DFT results

Mg4NbS4O (Cm) was studied in r2SCAN, where its near-Fermi-level density of states (DOS, window half-width ≈ 0.4 eV) equals 0.433 states/eV per atom and its Γ-point frequency of the computational cell's topmost phonon branch equals 406.5 cm⁻¹.
Within HSE06, BaPtO3 (Cmcm) is found to have a volume per atom of 13.5 Å^3/atom.
Within PET-OMat-S (machine-learned potential), HfZrC (Pmn21) is found to have a volume per atom of 16.8 Å^3/atom.
Na2LiAsSe4 (I-4) was studied in PET-OMat-S (machine-learned potential), where its volume per atom equals 26.5 Å^3/atom.
Within HISS, ordered In0.6Al0.4P0.6As0.4 (R3m) (at 1.5 GPa) is found to have a volume per atom of 23.7 Å^3/atom.
MgTaIr2 (Pmmm) was studied in PET-MAD-S 1.6 (machine-learned potential), where its bulk modulus B equals 158 GPa.
Within PBEsol, La2AuAg3 (Pmm2) (at 3 GPa) is found to have a volume per atom of 22.3 Å^3/atom.
ordered ZnS0.25Se0.5Te0.25 (P-4m2) was studied in PET-OMat-S (machine-learned potential), where its volume per atom equals 24.1 Å^3/atom.
As measured, SrO2 (I4/mmm) has a volume of 13.76 Å³/atom (diffraction). SrO2 (Cmcm) was studied in PET-OMat-S (machine-learned potential), where its volume per atom equals 17.7 Å^3/atom.
NbZr2 (P6/mmm) was studied in PBEsol, where its formation energy per atom equals 0.16 eV atom⁻¹.
AuGaSe2 (P-4m2) was studied in HISS, where its electron effective mass m* equals 0.06 mₑ.
Within r2SCAN, Hf2GeN4 (I-42d) (+2.4% uniaxial strain along [001]) is found to have a lowest zone-center optical phonon frequency (negative if imaginary) of 78.07 cm⁻¹, a direction-averaged optical dielectric constant of 6.810, a n_avg (long-wavelength limit, mean over directions) of 2.610 and a double refraction (ne − no) of 0.117.
Within r2SCAN, CdIn2GeO6 (R-3) is found to have a θD from elastic constants of 456.4 K.
When unstrained Mg2Si (anti-fluorite, Fm-3m) is measured, the band gap is 0.78 eV. Within r2SCAN, antifluorite Mg2Si (+2% biaxial strain in the (001) plane, other dimensions held) is found to have a calculated energy gap of 0.37 eV.
ordered Zn0.25Mg0.75S0.75Se0.25 (R3m) (on the lattice of CdMg3S3Se) was studied in HSE06, where its calculated smallest valence-to-conduction band gap at the same k-point equals 3.073 eV.
Within PBEsol+SOC, YGaSi2 (P4/mmm) (on the lattice of YGaAl2) is found to have a near-Fermi-level density of states (DOS, window half-width ≈ 0.2 eV) of 0.377 states/eV per atom.